Computed values

According to r²SCAN+rVV10, the titanium niobium oxide TiNbO4 (P-4m2) has a theoretical band-gap energy of 0.00 eV. When unstrained InF3 (R-3c) is measured, the band gap is 8.2 eV. At the LDA level, InF3 (Pm-3m) (on the lattice of ScF3) shows a theoretical band-gap energy of 4.29 eV. At the PBEsol level, ordered Si0.5Ge2.5Sb4 (Pm) shows a theoretical band-gap energy of 0.00 eV. According to r2SCAN, CdGe2SiS5 (Cm) (cell parameters taken from PbGe2SiS5) has a theoretical band-gap energy of 0.66 eV. At the HSE06@PBE level, K3MoBr6 (Fm-3m) (on the lattice of K3MoCl6) shows a theoretical band-gap energy of 2.81 eV. At the WC level, BaK2S2 (P-3m1) (-0.5% uniaxial strain along [11-20]) shows a theoretical band-gap energy of 2.85 eV. According to PBE, FeGeO3 (iron metagermanate) (C2/c) ((001) in-plane biaxial strain of -1.5%) has a theoretical band-gap energy of 0.00 eV. At the HSE06 level, a sheet of BiSbSTe2 shows a theoretical band-gap energy of 1.17 eV. At the LDA level, TaWRu (Amm2) shows a theoretical band-gap energy of 0.00 eV. According to PBEsol, AgAuSn intermetallic (I4/mmm) (uniaxial [110] strain of +3%) has a theoretical band-gap energy of 0.00 eV. According to PBEsol, ordered AlP0.25As0.75 (R3m) (cell parameters taken from Ga4PAs3) has a theoretical band-gap energy of 1.24 eV. According to r²SCAN+rVV10, a sheet of ordered CrI0.5Br2.5 (biaxially strained in plane by -2%) has a theoretical band-gap energy of 2.00 eV. At the PBE level, YNi2Al3 intermetallic (P6/mmm) ((11-20) in-plane biaxial strain of -4.5%) shows a theoretical band-gap energy of 0.00 eV. At the PBE level, the zirconium molybdenum nitride ZrMoN2 (P-3m1) (uniaxial [1-100] strain of -2%) shows a theoretical band-gap energy of 0.00 eV. According to LAK, In2GaSe3 (Immm) (on the lattice of In2GaTe3) has a theoretical band-gap energy of 0.00 eV. According to PBE, the indium aluminum nitride In2Al5N7 (I-4m2) (cell parameters taken from In2Ga5N7) has a theoretical band-gap energy of 1.50 eV. In experiments on In0.25Ga0.75N (alloy, P63mc), the band gap is 2.55 eV (film, 105 nm, 295 K, optical transmission). According to PBEsol, ordered In0.25Ga0.75N (P6_3mc) ([1-100], [0001] shear strain component = +3.38%) has a theoretical band-gap energy of 1.07 eV. At the PBE+U level, CuVSSe (Pmm2) shows a theoretical band-gap energy of 0.00 eV. According to HSE06@PBE, the gold aluminum selenide AuAlSe2 (P6_3/mmc) has a theoretical band-gap energy of 1.83 eV. As measured, In0.5Al0.5N (alloy, wurtzite, P63mc) has an optical gap of 2.56 eV (film, sputtered on sapphire, degenerate n-type 10^20-10^21 cm-3, Burstein-Moss shifted). According to HSE06@PBE, ordered In0.5Al0.5N (P3m1) (uniaxial [0001] strain of +1%) has a theoretical band-gap energy of 1.96 eV. According to r²SCAN+D3(BJ), the magnesium mercury telluride Mg6HgTe7 (R3m) has a theoretical band-gap energy of 1.13 eV. At the rSCAN level, BaSrZrTiO6 (P4_2/mmc) shows a theoretical band-gap energy of 2.84 eV. According to HSE06, a sheet of CdBiSbTe4 has a theoretical band-gap energy of 1.01 eV. At the PBEsol level, the sodium copper bromide NaCu2Br3 (Cmcm) shows a theoretical band-gap energy of 1.36 eV.